First-principles data

When Mg2Si (Fm-3m) is measured, the smallest direct gap is 2.17 eV. With HSE, we obtain for antifluorite magnesium silicide a computed min. direct gap of 2.598 eV.
Calculations on ScBa2NbO6 (P4/mmm) (+3% biaxial strain in the (001) plane) with B3LYP+D3(BJ)-ATM yield a computed min. direct gap of 2.272 eV.
Measurements on OsSi (P213) find a band gap of 0.34 eV (direct). Calculations on FeSi-type osmium monosilicide (P213, No. 198) with HSE06@PBE yield a computed min. direct gap of 0.981 eV.
Calculations on BeBrI (Ima2, No. 46) (-2.4% biaxial strain in the (001) plane) with r2SCAN+D3(BJ) yield a computed min. direct gap of 4.929 eV.
In the lab, unstrained Si3N4 (P31c) shows an optical gap of 5.6 eV (powder, diffuse reflectance edge). Calculations on alpha-silicon nitride (+1.6% biaxial strain in the (10-10) plane) with HSE06@PBE yield a computed min. direct gap of 6.188 eV.
With HSE, we obtain for BrIn2P (P-6m2, No. 187) (on the lattice of In2PCl) a computed min. direct gap of 0.965 eV.
When SrS (Fm-3m) is measured, the smallest direct gap is 4.83 eV (NaCl structure, 2 K, at X). Calculations on rock-salt strontium sulfide with HSE06@PBE yield a computed min. direct gap of 3.988 eV.
With LDA, we obtain for W2Mo2S3Se5 (P3m1) a computed min. direct gap of 0.981 eV.